First-principles data

Compound	Symmetry	Case	Theory	Result	experiment
ZrTiPd2Sn2	Pm	-	r2SCAN	elastic stiffness C46 -0.2 GPa	-
Ca8GaSn2	C2/m	-	r2SCAN	net spin magnetic moment including spin–orbit interaction 1.82 μB per formula unit	-
ZrCu4	I4/m	-	r2SCAN	reflectance at 450 nm 50 %; reflectance at 550 nm 53 %; reflectance at 633 nm 56 %; reflectance at 650 nm 57 %	-
C12H28O4P2Se4	P-1	-	r2SCAN+rVV10	O 2p electron count per atom (filled states) 4.6; barycentre of the filled part of the O 2p band referenced to the valence band edge E_v -5.01 eV; Se 4p electron count per atom (filled states) 4.3; barycentre of the filled part of the Se 4p band referenced to the valence band edge E_v -1.71 eV	-
Cs4UBr7	C2/m	-	HSE06	computed E_g 2.81 eV	-
KLaP4O12	P21	-	r2SCAN	mean K Bader volume 20.2 Å3; mean La Bader volume 18.0 Å3; mean P Bader volume 2.9 Å3; mean O Bader volume 16.8 Å3	-
Ca2Rh3Si	P63/mmc	-	r2SCAN	formation energy from the elements -0.67 eV per atom	-
Na7Fe3O8	P-1	-	HSE06	computed E_g 3.69 eV	-
LaRhPtIn2	P4/nmm	-	r2SCAN	formation energy from the elements -0.79 eV per atom	-
Co3Se4	C2/m	-	r2SCAN	cell volume per atom 16.9 Å³ per atom	volume 16.40 Å³/atom (diffraction)
Hf2Pt	Fd-3m	-	r2SCAN	computed derivative of the smallest direct gap with respect to ln V 1.18 eV; hydrostatic bulk modulus 160 GPa	-
Ba2CuNpS5	Cmc21	-	HSE06	computed smallest direct gap 0.80 eV	-
ordered Hg0.5Zn0.5Se	R3m	-	r2SCAN+rVV10	computed E_g 0.23 eV	-
NaTl4Cl5	C2/m	-	r2SCAN with spin–orbit coupling	VB spin splitting 0.00 meV; valence-band linear Rashba/Dresselhaus spin-splitting coefficient 0.00 eV Å; energy separation of the spin-split conduction bands 0.00 meV; conduction-band spin-splitting constant α 0.00 eV Å	-
ScRu4Sn6	I-42m	99Ru Mössbauer spectrum	r2SCAN	Ru isomer shift δ (vs. Ru metal) -0.50 mm/s; Ru quadrupole interaction eQV_zz 0.50 mm/s; V_zz(Ru) 6.41 ×10²¹ V/m²; EFG asymmetry parameter η at the Ru site 0.40	-
BaLaCuTeS2	Cmcm	-	r2SCAN+rVV10	hole mass along the a-axis 0.30 m_0; hole eff. mass (c direction) 1.6 m_0; hole effective mass along b 17 m_0	-
SrSn2Cl6·5H2O	C2/c	-	r2SCAN+rVV10	bandgap pressure coefficient α_P -68.1 meV/GPa; computed band gap volume deformation potential 1.39 eV; computed derivative of the smallest direct gap with respect to ln V 0.94 eV; hydrostatic bulk modulus 20.5 GPa	-
CdSO4	Cmcm	-	r2SCAN with spin–orbit coupling	r2SCAN+SOC band gap 3.80 eV	-
UOs2Si2	I4/mmm	-	r2SCAN	V_zz(Si) 1.39 ×10²¹ V/m²; EFG asymmetry parameter η at the Si site 0.08	-
La2ZnSe4	Fd-3m	-	HSE06	computed smallest direct gap 0.99 eV; computed band gap including spin-orbit coupling 0.85 eV; computed minimum direct band gap with spin-orbit coupling 0.85 eV	La2ZnSe4 (phase not stated): band gap 1.86 eV
Cs2Pd3Se4	Fmmm	-	r2SCAN+rVV10	modulus of rigidity 11.3 GPa; E 29.5 GPa; Poisson's ratio (μ) 0.31; theoretical density 5.89 g/cm^3; hydrostatic bulk modulus 22.9 GPa; universal elastic anisotropy (A_U) 1.2	-
LiCuPuSe3	Cmcm	-	r2SCAN	ΔE to next VB (same spin) 0.09 eV	-
ordered Rb0.5K0.5AgBr2	I222	-	r2SCAN+rVV10	hole effective mass along b 0.46 m_0; hole mass along the a-axis 0.49 m_0; hole eff. mass (c direction) 2.0 m_0	-
Ga5Al7	C2/m	-	r2SCAN	bulk modulus K 76 GPa	-